Benchmark for half-Heusler ErPdBi

Lattice constant a. Calculations give 6.597 Å with vdW-DF-cx, 6.673 Å with optB88-vdW, 6.627 Å with PBE0, 6.515 Å with DFT (LDA), 6.63 Å with optB86b-vdW, 6.584 Å with AM05, 6.691 Å with DFT-PBE, 6.735 Å with B3LYP, 6.618 Å with r2SCANh, 6.629 Å with DFT-HSE06, 6.634 Å with DFT-r2SCAN, 6.642 Å with DFT-PBEsol, 6.639 Å with rev-vdW-DF2 and 6.588 Å with SCAN. Experiment gives 6.595 Å (300 K, powder X-ray diffraction).

Young's modulus. Calculations give 70 GPa with vdW-DF2, 93.8 GPa with LAK, 112 GPa with DFT-PBEsol, 123 GPa with SCAN, 90 GPa with rVV10, 89.7 GPa with BEEF-vdW, 111 GPa with DFT-r2SCAN, 121 GPa with DFT (LDA), 97.6 GPa with DFT-PBE, 115 GPa with PBE0, 124 GPa with r2SCAN0, 113 GPa with DFT-HSE06, 92.4 GPa with revPBE and 113 GPa with revPBE+D3. In the lab it is 110 GPa (half-Heusler, polycrystal, PEM).